GGA-PBEsol run on Ti6O (space group P-31m), uniaxial strain ε = +2% along [11-20] finished: near-Fermi-level density of states (DOS, window half-width ≈ 0.2 eV) = 0.779 states/eV per atom, E(ε) − E(0) = 2.935 meV per atom, tension-positive uniaxial stress = 3.176 GPa
PET-OMAD-S (machine-learned potential) run on WV3C4 (space group P-6m2) finished: C44 = 172.3 GPa, Poisson's ratio ν_H in the Hill approximation = 0.236, speed of sound (longitudinal, polycrystalline) = 8.066 km/s, transverse sound velocity v_t of the polycrystalline aggregate = 4.741 km/s, θ_D^el = 744.3 K
GGA-PBEsol run on Sc3Sb2Te (space group P-3m1) (remark: without LO-TO splitting) finished: highest optical phonon frequency at Γ = 227 1/cm
DFT-LDA run on CrB-type YGe (space group Cmcm), sheared by +3.6% between the [010] and [100] axes finished: lowest ω_opt(Γ) (< 0 if imaginary) = 108.6 1/cm
r2SCAN+D3(BJ) run on Zr2TiS2Se4 (space group C2/m) finished: formation energy = -1.57 eV atom⁻¹
PET-OMat-S (machine-learned potential) run on TiMo2Ni9 (space group Fmmm) (remark: without LO-TO splitting) finished: highest optical phonon frequency at Γ = 268 1/cm
GGA-PBEsol run on orthorhombic TiNiSi finished: density = 5.822 g cm⁻³, mean distance to the closest neighbouring atom = 2.375 Å, cell length a = 6.093 Å, cell length b = 3.626 Å, c = 6.953 Å, ⟨d⟩ from the Ni site to its 12 NNs = 2.608 Å [experiment: a = 6.148, b = 3.67, c = 7.017 Å (diffraction, on the paper's own axes)]
GGA-PBEsol run on K2AcLaS4 (space group P2/m) finished: static dielectric constant = 12.4
r2SCAN meta-GGA run on Mg2Ge2PAs3 (space group C2) finished: electron effective mass m* = 0.13 m0
SOGGA11 run on K3AuS2 (space group R-3c) finished: average high-frequency dielectric constant = 3.280, polarization-averaged long-wavelength refractive index = 1.811, n_e − n_o = 0.275
r2SCAN meta-GGA run on Ba3Zn2O5 (space group Immm) finished: formation energy = -2.21 eV atom⁻¹
r2SCAN meta-GGA run on Sc3AlN4 (space group Cmmm) finished: density = 4.245 g cm⁻³, mean distance to the closest neighbouring atom = 2.175 Å, cell length a = 6.203 Å, cell length b = 8.834 Å, c = 3.111 Å, ⟨d⟩ from the Al site to its 6 NNs = 2.150 Å